Computed values

rhombohedral Sb (R-3m), -0.5% uniaxial strain parallel to [1-100] by DFT (PBEsol) (remark: doubtful) -> near-Fermi-level density of states (DOS, window half-width ≈ 0.2 eV) 0.085 states/eV per atom
Ti-Al compound TiAl3 (P4/mmm) by DFT-LDA -> near-Fermi-level density of states (DOS, window half-width ≈ 0.2 eV) 0.731 states/eV per atom, average Fermi velocity 3.897 10⁵ m/s
anti-NiAs-type NbN by DFT (PBEsol) -> near-Fermi-level density of states (DOS, window half-width ≈ 0.2 eV) 0.202 states/eV per atom, average Fermi velocity 4.733 10⁵ m/s, isotropically averaged Drude plasma energy 3.477 eV, Drude plasma frequency for light polarized in the basal plane 3.240 eV, Drude plasma energy ħω_p along the c axis 3.909 eV, (ρλ)_avg over directions 20.70 10⁻¹⁶ Ω m²; vs observed: NbN (Fm-3m): plasma energy 9.15 eV (film, Drude-Lorentz fit to a published dielectric function)
Al2GaPN2 (P3m1) by DFT-LDA -> near-Fermi-level density of states (DOS, window half-width ≈ 0.2 eV) 0.095 states/eV per atom
lutetium gold germanide (LuAuGe) (P6_3mc), 4 GPa by PBE+SOC (remark: doubtful) -> near-Fermi-level density of states (DOS, window half-width ≈ 0.2 eV) 0.136 states/eV per atom
molybdenum vanadium carbide (MoVC) (P3m1) by DFT-LDA -> near-Fermi-level density of states (DOS, window half-width ≈ 0.2 eV) 0.476 states/eV per atom, average Fermi velocity 4.685 10⁵ m/s
Sr-In compound SrIn2 (P6_3/mmc) by DFT (PBEsol) -> near-Fermi-level density of states (DOS, window half-width ≈ 0.2 eV) 0.148 states/eV per atom, isotropically averaged Drude plasma energy 2.131 eV, Drude plasma frequency for light polarized in the basal plane 2.396 eV, Drude plasma energy ħω_p along the c axis 1.463 eV, (ρλ)_avg over directions 69.36 10⁻¹⁶ Ω m², bulk resistivity × MFP, basal plane 56.27 10⁻¹⁶ Ω m²
niobium carbide (NbC) (Cmcm), in the NbB lattice by RPBE -> near-Fermi-level density of states (DOS, window half-width ≈ 0.2 eV) 0.570 states/eV per atom, average Fermi velocity 5.530 10⁵ m/s
NiAs-type CuSn (P6_3/mmc) by SCAN -> near-Fermi-level density of states (DOS, window half-width ≈ 0.2 eV) 0.294 states/eV per atom, average Fermi velocity 11.77 10⁵ m/s
B2 CuPd (Pm-3m) by r2SCAN meta-GGA (remark: doubtful) -> near-Fermi-level density of states (DOS, window half-width ≈ 0.2 eV) 0.569 states/eV per atom
B2 CoGa (Pm-3m) by r2SCAN meta-GGA -> near-Fermi-level density of states (DOS, window half-width ≈ 0.2 eV) 0.527 states/eV per atom, average Fermi velocity 2.795 10⁵ m/s, G_VRH 83.66 GPa, VRH Young's modulus 220.6 GPa, second-order elastic constant C11 263.3 GPa, second-order elastic constant C12 172.2 GPa
Ru2Cu (P-3m1), on the lattice of Ru2Ir by DFT (PBEsol) -> near-Fermi-level density of states (DOS, window half-width ≈ 0.2 eV) 1.170 states/eV per atom, average Fermi velocity 3.855 10⁵ m/s
AuIn2 (Fm-3m), -3% biaxial strain in the (001) plane, other dimensions held by LDA+SOC -> near-Fermi-level density of states (DOS, window half-width ≈ 0.2 eV) 0.325 states/eV per atom, average Fermi velocity 11.28 10⁵ m/s
Ag-Cu-Al compound AgCuAl2 (P3m1) by r2SCAN meta-GGA (remark: doubtful) -> near-Fermi-level density of states (DOS, window half-width ≈ 0.2 eV) 0.251 states/eV per atom
inverse perovskite InLa3N by r2SCAN meta-GGA -> near-Fermi-level density of states (DOS, window half-width ≈ 0.2 eV) 0.430 states/eV per atom, G_VRH 45.26 GPa, VRH Young's modulus 111.5 GPa, second-order elastic constant C11 133.6 GPa, second-order elastic constant C12 37.41 GPa, second-order elastic constant C44 43.47 GPa
B2 CdAg by AM05 -> near-Fermi-level density of states (DOS, window half-width ≈ 0.2 eV) 0.246 states/eV per atom, average Fermi velocity 14.80 10⁵ m/s
AlB2-type HfB2 (P6/mmm), at 5 GPa by AM05 -> near-Fermi-level density of states (DOS, window half-width ≈ 0.2 eV) 0.099 states/eV per atom
δ-AuSn (P63/mmc), -0.8% biaxial strain in the (11-20) plane by DFT (PBEsol) -> near-Fermi-level density of states (DOS, window half-width ≈ 0.2 eV) 0.326 states/eV per atom, average Fermi velocity 11.44 10⁵ m/s, isotropically averaged Drude plasma energy 7.354 eV, (ρλ)_avg over directions 10.99 10⁻¹⁶ Ω m², energy difference ΔE with respect to the unstrained lattice 1.138 meV/atom, direction-averaged in-plane stress σ_ip (positive for tension) -1.049 GPa
famatinite (Cu3SbS4), [110]–[001] shear strain: +0.75% by r2SCAN meta-GGA -> near-Fermi-level density of states (DOS, window half-width ≈ 0.2 eV) 0.140 states/eV per atom, energy difference ΔE with respect to the unstrained lattice 0.144 meV/atom, shear stress component 0.317 GPa
β1-Cu3Al (Fm-3m), +2.4% biaxial strain in the (001) plane, other dimensions held by LDA (VWN) -> near-Fermi-level density of states (DOS, window half-width ≈ 0.2 eV) 0.271 states/eV per atom, average Fermi velocity 11.82 10⁵ m/s
tantalum hafnium carbide (TaHfC2) (P4/mmm) by DFT (PBE) -> near-Fermi-level density of states (DOS, window half-width ≈ 0.2 eV) 0.261 states/eV per atom, average Fermi velocity 8.186 10⁵ m/s
platinum aluminum phosphide (Pt5AlP) (P4/mmm), in the Pt5InP lattice by optB88-vdW -> near-Fermi-level density of states (DOS, window half-width ≈ 0.2 eV) 0.195 states/eV per atom
NiAs-type PtSn (P63/mmc), -1.2% biaxial strain in the (0001) plane by DFT (PBEsol) -> near-Fermi-level density of states (DOS, window half-width ≈ 0.2 eV) 0.365 states/eV per atom, average Fermi velocity 9.548 10⁵ m/s, isotropically averaged Drude plasma energy 7.329 eV, Drude plasma frequency for light polarized in the basal plane 7.979 eV, Drude plasma energy ħω_p along the c axis 5.816 eV, (ρλ)_avg over directions 10.06 10⁻¹⁶ Ω m²
GaCu (P3m1) by r2SCAN meta-GGA -> near-Fermi-level density of states (DOS, window half-width ≈ 0.2 eV) 0.286 states/eV per atom, average Fermi velocity 9.251 10⁵ m/s, isotropically averaged Drude plasma energy 8.843 eV, Drude plasma frequency for light polarized in the basal plane 9.189 eV, Drude plasma energy ħω_p along the c axis 8.107 eV, (ρλ)_avg over directions 7.787 10⁻¹⁶ Ω m²
In (I4/mmm), at 0.5 GPa by WC -> near-Fermi-level density of states (DOS, window half-width ≈ 0.2 eV) 0.447 states/eV per atom, average Fermi velocity 15.20 10⁵ m/s, isotropically averaged Drude plasma energy 10.67 eV, Drude plasma frequency for light polarized in the basal plane 10.82 eV, Drude plasma energy ħω_p along the c axis 10.35 eV, (ρλ)_avg over directions 7.048 10⁻¹⁶ Ω m²; vs observed: In (I4/mmm) at ambient pressure: plasma energy 10.9 eV (unrestricted Drude plus two-Lorentz fit)
Pt-Al compound Pt2Al3 (P-3m1), -1.5% (0001) biaxial strain by DFT (PBEsol) -> near-Fermi-level density of states (DOS, window half-width ≈ 0.2 eV) 0.169 states/eV per atom, isotropically averaged Drude plasma energy 5.427 eV, Drude plasma frequency for light polarized in the basal plane 5.912 eV, (ρλ)_avg over directions 17.39 10⁻¹⁶ Ω m², bulk resistivity × MFP, basal plane 14.64 10⁻¹⁶ Ω m², ρλ product along [001] 27.80 10⁻¹⁶ Ω m²
ZrHfBSi (P4/mmm) by r2SCAN meta-GGA -> near-Fermi-level density of states (DOS, window half-width ≈ 0.2 eV) 0.373 states/eV per atom, average Fermi velocity 7.181 10⁵ m/s, G_VRH 74.77 GPa, VRH Young's modulus 189.9 GPa, second-order elastic constant C11 228.6 GPa, second-order elastic constant C12 140.1 GPa
body-centered cubic Mo, [001]–[110] shear strain: +3% by WC -> near-Fermi-level density of states (DOS, window half-width ≈ 0.2 eV) 0.626 states/eV per atom, average Fermi velocity 7.916 10⁵ m/s, isotropically averaged Drude plasma energy 8.737 eV, (ρλ)_avg over directions 5.954 10⁻¹⁶ Ω m², shear stress component 3.427 GPa; vs observed: Mo (Im-3m): product of resistivity and mean free path 7.7 10⁻¹⁶ Ω m² (film, 295 K, by Fuchs' model, Fuchs-Sondheimer fit of resistivity against thickness); unstrained Mo (Im-3m): plasma energy 7.2 eV (295 K, Drude fit)
B2 TlMg (Pm-3m) by DFT (PBEsol) -> near-Fermi-level density of states (DOS, window half-width ≈ 0.2 eV) 0.378 states/eV per atom, average Fermi velocity 13.18 10⁵ m/s, G_VRH 5.94 GPa, VRH Young's modulus 16.98 GPa, second-order elastic constant C11 43.27 GPa, second-order elastic constant C12 37.41 GPa
half-Heusler PdMgSb (F-43m) by LAK -> near-Fermi-level density of states (DOS, window half-width ≈ 0.2 eV) 0.412 states/eV per atom, average Fermi velocity 8.218 10⁵ m/s
Ti2NbRu3 (P4/mmm) by DFT (PBEsol) -> near-Fermi-level density of states (DOS, window half-width ≈ 0.2 eV) 0.548 states/eV per atom, G_VRH 100.3 GPa, VRH Young's modulus 264.4 GPa, second-order elastic constant C11 402.4 GPa, second-order elastic constant C12 144.1 GPa, second-order elastic constant C13 175.8 GPa
Ni3Sn-type InTi3 by r²SCAN+SOC (remark: doubtful) -> near-Fermi-level density of states (DOS, window half-width ≈ 0.2 eV) 0.762 states/eV per atom